Calculated properties

Formula & Space group & System & Theory & Remark & Result & experiment \\
\hline
TiNbO4 & Cmmm & - & SevenNet-0 (machine-learned potential) & - & V/N 11.5 Å^3/atom & - \\
Ir5B4 & P63/mmc & - & r²SCAN & - & N(E) within ~0.4 eV of EF 0.370 states/eV per atom & - \\
2H-GaS & - & - & r²SCAN+D3(BJ) & - & calculated band gap 1.81 eV & band gap 2.5 eV \\
AuSn2Bi2 & C222 & - & GGA-PBEsol & - & N(E) within ~0.2 eV of EF 0.509 states/eV per atom & - \\
TiZr3O8 & No. 25 & - & MACE-MPA-0 (machine-learned potential) & - & V/N 11.5 Å^3/atom & - \\
Al3GaN4 & No. 6 & uniaxial strain ∥ [100]: +2.4% & PET-OMAD-S (machine-learned potential) & - & V/N 10.8 Å^3/atom & - \\
Co2Ni5Al7 & P2/m & - & MEAM (force field) & without LO-TO splitting & highest optical phonon frequency at Γ 428 cm^-1 & - \\
SnSSe & No. 156 & +2.4% strain along [1-100], no Poisson relaxation & PBE+D3(BJ) & - & calculated band gap 0.55 eV & SnSSe (alloy, P-3m1): band gap 1.59 eV (nanostructure, diffuse reflectance) \\